DFT results

According to rVV10, C5H8S3 (C2/c, monoclinic) has a volume per atom of 11.5 Å^3/atom.

When unstrained La3Ni4Ga2 (C2/m) is measured, the volume is 19.89 Å³/atom (diffraction). According to DFT-PBEsol, La3Ni4Ga2 (C2/m, monoclinic) (-1.6% biaxial strain in the (100) plane) has a volume per atom of 18.7 Å^3/atom.

Measurements on BaB6 (Pm-3m) find a volume of 11.11 Å³/atom (diffraction). At the MS0 level, BaB6 (Pm-3m, cubic) shows a volume per atom of 11.0 Å^3/atom.

Experiment gives HgS (F-43m) a volume of 25.05 Å³/atom (diffraction). At the DFT-r2SCAN level, β-HgS (F-43m) shows a volume per atom of 26.2 Å^3/atom.

According to DFT-r2SCAN, Cu2Al3 (P-3m1, trigonal) (+1.6% biaxial strain in the (10-10) plane) has a volume per atom of 14.8 Å^3/atom.

At the PET-MAD-S 1.6 (machine-learned potential) level, TaNb2Si6 (C222, orthorhombic) shows a volume per atom of 14.4 Å^3/atom.

At the DFT-PBEsol level, CaZrN2 (R-3m, rhombohedral) (P2/m order with 50% unlike pairs) shows a volume per atom of 13.0 Å^3/atom.

According to DFT-r2SCAN, ScAg2O4 (I4_1/a, tetragonal) (-1% biaxial strain in the (001) plane) has a volume per atom of 11.4 Å^3/atom.

At the MS-B86bl level, CaPt2AlGa (P4/nmm, tetragonal) shows a volume per atom of 18.6 Å^3/atom.

According to DFT-HSE06, MgCd3S2Se2 (R3m) has a volume per atom of 26.5 Å^3/atom.

At the DFT (LDA) level, Pd7PbSb2 (Fmmm, orthorhombic) shows a volume per atom of 17.4 Å^3/atom.

Measurements on unstrained AuCl3 (P21/c) find a volume of 26.81 Å³/atom (diffraction). According to PET-MAD-S 1.6+D3(BJ) (machine-learned potential), AuCl3 (P2_1/c, monoclinic) (+1% biaxial strain in the (001) plane) has a volume per atom of 25.8 Å^3/atom.

According to DFT-r2SCAN, Fe4IrCoGe2 (P-4m2, tetragonal) has a volume per atom of 12.2 Å^3/atom.

At the PET-OMat-S (machine-learned potential) level, V3C (Pnma, orthorhombic) shows a volume per atom of 11.0 Å^3/atom.

According to DFT-PBEsol, La2CoIr3B4C2 (C222, orthorhombic) has a volume per atom of 12.5 Å^3/atom.

At the DFT-r2SCAN level, HfWV2Si4 (Pmm2, orthorhombic) shows a volume per atom of 14.6 Å^3/atom.

At the DFT-HSE06 level, Mg2La2Sb2O (I4/mmm) shows a volume per atom of 23.3 Å^3/atom.

At the DFT-HSE06 level, Ta2W2Cu (I4/mmm) shows a volume per atom of 16.0 Å^3/atom.

As measured, unstrained CdO (Fm-3m) has a volume of 12.95 Å³/atom (diffraction). According to DFT-r2SCAN, monteponite (CdO) (-2% biaxial strain in the (001) plane) has a volume per atom of 12.8 Å^3/atom.

In experiments on unstrained YSi2 (P6/mmm), the volume is 17.71 Å³/atom (diffraction). At the vdW-DF3-opt2 level, ThSi2-type YSi2 (I41/amd) (+0.5% biaxial strain in the (110) plane) shows a volume per atom of 19.2 Å^3/atom.

According to PET-OMat-S (machine-learned potential), ScNiBi2 (P4/nmm, tetragonal) has a volume per atom of 22.5 Å^3/atom.

At the DFT-r2SCAN level, Ti2CN (P-3m1, trigonal) shows a volume per atom of 9.9 Å^3/atom.

According to DFT-r2SCAN, Nb4MnRu (Pmma, orthorhombic) has a volume per atom of 16.0 Å^3/atom.

When NiO (Fm-3m) is measured, the volume is 9.12 Å³/atom (diffraction). According to DFT-PBEsol, NiO (Fm-3m, cubic) (remark: not the ground state; doubtful) has a volume per atom of 8.7 Å^3/atom.